Computed values

zinc-blende CuCl
functional: PBE+D3
ΔEf: -0.39 eV per atom
measured: formation enthalpy = -31.4 kcal/mol, or -0.681 eV/atom (298 K)

L12 PdAu3 [Pm-3m, cubic]
functional: DFT-HSE06
volume per atom: 16.9 A^3/atom

orthorhombic I
functional: revPBE+D3
remark: of the electrons alone, at long wavelengths
refractive index: 3.86
birefringence: 3.38
measured: refractive index = 3.34 (at 1800 nm)

spinel CdIn2O4 [Fd-3m]
functional: DFT-r2SCAN
ΔEf: -1.70 eV per atom

L21 Mn2VGa
functional: r2SCAN+rVV10
net spin moment: 1.10 Bohr magnetons per atom
measured: saturation moment per atom = 0.47 μB (L21, at 4.2 or 5 K)

C14 LaOs2
functional: r2SCAN+D4
site-resolved spin magnetic moment of Os: 0.00 Bohr magnetons

rock-salt CrN [Fm-3m, cubic]
functional: AM05
remark: in the listed cell's axes, as a mean over any domains of the calculated R-3m structure
elastic stiffness coefficient c11: 608 GPa
elastic stiffness coefficient c12: 120 GPa
elastic stiffness coefficient c13: 120 GPa
elastic stiffness coefficient c33: 608 GPa
elastic stiffness coefficient c44: 149 GPa
elastic stiffness coefficient c66: 149 GPa
measured: CrN (Fm-3m): C11 = 540 GPa (film, X-ray diffraction strain analysis of a polycrystalline coating)

sinoite (Si2ON2)
functional: BEEF-vdW
elastic stiffness coefficient c33: 323 GPa
elastic stiffness coefficient c44: 137 GPa
elastic stiffness coefficient c66: 74.2 GPa

B2 RuGa [Pm-3m]
functional: AM05
net spin moment: 0.00 Bohr magnetons per atom

H4B2O4 [P2_1/c, monoclinic]
functional: BLYP
remark: it relaxed far from the starting structure
unit-cell parameter a: 17.345 angstrom
unit-cell parameter b: 7.766 angstrom
c: 16.175 angstrom
β: 153.50 °

AlB2-type MgB2 [P6/mmm, hexagonal]
functional: DFT-r2SCAN
E_coh: 4.87 eV per atom
measured: cohesive energy = 323.3 kcal/mol, or 4.673 eV per atom (derived from formation enthalpy at 298 K)

Nb4AlC3 [P6_3/mmc, hexagonal]
functional: PBE0
incompressibility: 239 GPa

pretulite (ScPO4)
functional: HSEsol
calculated smallest direct band-gap energy Eg,dir: 7.12 eV

SrFe2As2 [I4/mmm, tetragonal]
functional: DFT-r2SCAN
E_coh: 4.02 eV per atom

YAB (YAl3(BO3)4) [R32]
functional: HSE06+D3
volume per atom: 8.8 A^3/atom
measured: volume = 9.03 Å³/atom (diffraction)

C15 NbCo2 [Fd-3m, cubic]
functional: DFT-PBE
site-resolved spin magnetic moment of Nb: 0.03 Bohr magnetons
site-resolved spin magnetic moment of Co: 0.22 Bohr magnetons

L12 TiRh3
functional: revPBE
ΔEf: -0.62 eV per atom

Rb3Nb2AsSe11 [Cc, monoclinic]
functional: DFT-r2SCAN
unit-cell parameter a: 15.273 angstrom
unit-cell parameter b: 13.556 angstrom
c: 10.165 angstrom
β: 99.38 °

alpha-CuN3
functional: optB88-vdW
volume per atom: 12.9 A^3/atom

Ba2In2Se5 [Pbca, orthorhombic]
functional: SCAN
unit-cell parameter a: 12.349 angstrom
unit-cell parameter b: 13.762 angstrom
c: 13.307 angstrom
measured: a = 12.225, b = 13.657, c = 13.182 Å (diffraction, on the paper's own axes)

α-GaF3, structure relaxed at the r²SCAN level
functional: G0W0@HSE06
calculated smallest direct band-gap energy Eg,dir: 10.89 eV
measured: band gap = 9.6 eV (rhombohedral)

CuHg(SeO3)2 [P2_1/c, monoclinic]
functional: HSEsol
volume per atom: 14.4 A^3/atom
measured: volume = 14.51 Å³/atom (293 K, diffraction)

CaZn2 [Imma, orthorhombic]
functional: optB86b-vdW
polycrystalline shear modulus G: 24.8 GPa
isotropic modulus of elasticity E: 63.7 GPa
isotropic transverse contraction ratio: 0.282
elastic stiffness coefficient c11: 108 GPa
elastic stiffness coefficient c12: 16.8 GPa
elastic stiffness coefficient c13: 37.6 GPa

RuSe2 [Pa-3, cubic]
functional: HSE06+D3
calculated energy gap: 1.38 eV
measured: optical gap = 1.0 eV (298 K)